First-principles data

[DFT-PBEsol] BaCu2GeS4 (space group No. 152): average volume per atom = 20.9 Å³ per atom; vs experiment: BaCu2GeS4 (P31): volume 21.65 Å³/atom (diffraction)
[DFT-PBE] K2Sn2S5 (potassium tin sulfide) (space group No. 15): formation energy per atom = -0.77 eV atom⁻¹
[DFT-PBE] titanium tin carbide MAX phase: formation energy per atom = -0.73 eV atom⁻¹
[SCAN] CsInTe2 (cesium indium telluride) (space group No. 15): theoretical bandgap energy = 1.77 eV; vs experiment: CsInTe2 (I4/mcm): band gap 2.16 eV
[revPBE+D3] rutile-type manganese(II) fluoride (remark: D3 may have made this false): average volume per atom = 13.4 Å³ per atom; vs experiment: volume 13.10 Å³/atom (diffraction)
[PBE+D3] VOCl (space group Pmmn): a-axis lattice constant = 3.198 Å, lattice constant b = 3.863 Å, c = 7.476 Å; vs experiment: a = 3.295 Å (powder X-ray Rietveld refinement, on the paper's own axes)
[rVV10] chalcopyrite copper aluminum disulfide: orientation-averaged shear modulus G = 35.0 GPa, Young's modulus (isotropic average) = 91.5 GPa, aggregate Poisson's ratio = 0.310, single-crystal elastic constant C11 = 108 GPa, single-crystal elastic constant C12 = 63.6 GPa, single-crystal elastic constant C13 = 66.7 GPa
[DFT (r2SCAN)] rock salt barium oxide (space group No. 225): highest Γ phonon frequency (with NAC) = 404 cm⁻¹, LO phonon frequency at Γ = 404 cm⁻¹; vs experiment: zone-centre LO phonon 13.02 THz (rock salt, 300 K, inelastic neutron scattering)
[revPBE+D3] indium phosphide: bulk modulus = 66 GPa; vs experiment: bulk modulus 71.1 GPa (zincblende, single crystal, 300 K, from measured elastic constants, ultrasonic wave velocities)
[DFT (r2SCAN)] Sr5Nb4O15 (strontium niobium oxide) (space group No. 165): static relative permittivity = 64.6; vs experiment: static permittivity 40 (polycrystal, 93% dense, microwave resonator)
[HSEsol] orthorhombic potassium cyanide (space group No. 59): bulk modulus = 17 GPa; vs experiment: KCN (cubic, Fm-3m): bulk modulus 14.3 GPa (single crystal, 298 K, derived from single-crystal elastic constants)
[vdW-DF-cx] demicheleite-(Cl) (bismuth sulfochloride) (space group No. 62): theoretical direct gap E_g^dir = 1.86 eV; vs experiment: band gap 1.89 eV (SbSI type)
[r2SCANh] monoclinic magnesium tungstate: bulk modulus = 153 GPa; vs experiment: bulk modulus 144 GPa (single crystal, high-pressure single-crystal diffraction of Macavei and Schulz)
[hybrid DFT (HSE06)] NaV2O5 (sodium vanadium oxide) (space group No. 59): theoretical direct gap E_g^dir = 1.56 eV; vs experiment: optical gap 0.9 eV (single crystal, 300 K, ellipsometry)
[HISS] Tl4Ta2S11 (thallium tantalum sulfide) (space group No. 2), r2SCAN+rVV10 optimized structure: theoretical bandgap energy = 2.45 eV
[rVV10] zinc blende copper(I) chloride: theoretical bandgap energy = 0.31 eV; vs experiment: band gap 3.42 eV (zincblende, 4 K, exciton absorption series)